Simulation summary

Mn2RhPd (Fm-3m, no. 225) by PBE -> net magnetic moment 0.0 μB per atom
TaRh2Zn (I4/mmm) by r2SCAN -> volume 15 Å³ per atom
YMnGa (Amm2, no. 38) by r2SCAN (remark: the magnetic order is undecided) -> net magnetic moment 0.0 μB per atom
KGaSe2 (I4/mcm, no. 140), without spin polarization by PBE -> volume 28 Å³ per atom
Na2PO3 (P-31m) by r2SCAN -> density 2.90 g/cm³, energy above competing phases 7 meV/atom, cohesive energy 4.65 eV/atom
AgNO3 (P2_1/m, no. 11) by r2SCAN -> volume 13 Å³ per atom [experimental value: AgNO3 (Pbca): volume = 12.97 Å³/atom (diffraction)]
NaAuS (Cmme) by r2SCAN+rVV10 -> bulk modulus 34 GPa
spinel MgV2O4 (Fd-3m, no. 227) by r2SCAN+rVV10 -> volume 10 Å³ per atom [experimental value: volume = 10.66 Å³/atom (diffraction)]
ScIr2Sb (I4/mmm, no. 139) by r2SCAN -> net magnetic moment 0.0 μB per atom
MnSb2Te4 (R-3m, no. 166) by PBE -> largest atomic moment 4.20 μB, magnetisation 0.00 T, lead of parallel spins over the best other order -12 meV per magnetic atom
La3Pt4Zn4 (Immm, no. 71) by PBE -> density 10.57 g/cm³, energy above competing phases -29 meV/atom, cohesive energy 4.46 eV/atom, states at Fermi level 0.52 per eV per atom
TlCuMnF6 (C2/c) by r2SCAN -> formation energy -2.3 eV per atom